Calculated properties

With PET-MAD-S 1.6 (machine-learned potential), we obtain for orthorhombic CMoSiW (No. 25) a formation energy of 0.0 eV per atom. Calculations on orthorhombic AgCa2Rh2 (No. 71) with r2SCAN yield a formation energy of -0.3 eV per atom. With PBEsol, we obtain for TiTaAu (P4/nmm) a formation energy of -0.3 eV per atom. With PBEsol, we obtain for trigonal ordered MgSe0.125Te0.875 (No. 156) a formation energy of -0.9 eV per atom. Calculations on orthorhombic ordered In0.5Ga0.5P (No. 26) with LDA yield a formation energy of -0.3 eV per atom. Calculations on tetragonal KLi2SbSe4 (No. 121) with r2SCAN+D3(BJ) yield a formation energy of -1.0 eV per atom. Calculations on tetragonal AsKNa2S4 (No. 121) with r2SCAN yield a formation energy of -1.0 eV per atom. With optB86b-vdW, we obtain for monoclinic Al2InN6Y3 (No. 12) (remark: doubtful: it includes the strain energy of another functional's geometry) a formation energy of -1.2 eV per atom. Calculations on Ni3In (Pm-3m) with HSE06 yield a formation energy of -0.1 eV per atom. As measured, Ni3In (P63/mmc) has a formation enthalpy of -46.93 kJ/mol (298.15 K, experimental value quoted from Schmid). Calculations on hexagonal GaIrV (No. 189) with BEEF-vdW yield a formation energy of -0.4 eV per atom. Calculations on cubic Cu4LiTi (No. 216) with PET-OMAD-S (machine-learned potential) yield a formation energy of 0.0 eV per atom. With r2SCAN, we obtain for tetragonal Lu2Mg2Zr (No. 139) a formation energy of 0.0 eV per atom. With MS-B86bl, we obtain for rhombohedral Al3Ga2N3P2 (No. 160) a formation energy of -0.5 eV per atom. With SevenNet-l3i5 (machine-learned potential), we obtain for hexagonal Au2InPd3 (No. 187) a formation energy of 0.0 eV per atom. Calculations on cubic CSc3Sn (No. 221) with PBEsol+SOC (remark: doubtful: it includes the strain energy of another functional's geometry) yield a formation energy of -0.9 eV per atom. Calculations on trigonal F6Li2Te (No. 162) with PBEsol yield a formation energy of -2.5 eV per atom. With r2SCAN+SOC, we obtain for tetragonal Au2CuIn2Sn (No. 115) a formation energy of -0.1 eV per atom. With optB88-vdW, we obtain for Ga7N3Sb4 (R3) (remark: doubtful: it includes the strain energy of another functional's geometry) a formation energy of 0.0 eV per atom. Calculations on rhombohedral Br2IK (No. 166) with PET-OMAD-S+D3(BJ) (machine-learned potential) yield a formation energy of -1.2 eV per atom. Calculations on rhombohedral P2PbRb4 (No. 166) with BEEF-vdW yield a formation energy of -0.1 eV per atom. With r2SCAN, we obtain for α-AlLiO2 (No. 166) a formation energy of -3.0 eV per atom. When AlLiO2 (phase not stated) is measured, the formation enthalpy is -1188.7 kJ/mol, or -3.0799 eV/atom (298 K). With PBEsol, we obtain for tetragonal AlIn6P7 (No. 119) a formation energy of -0.3 eV per atom. Calculations on Ag2CoSnS4 (I-42m) with HSE06 (remark: not the ground state) yield a formation energy of -0.5 eV per atom. Calculations on Pb2Si (I-4m2) with PET-OMat-S (machine-learned potential) yield a formation energy of 0.4 eV per atom.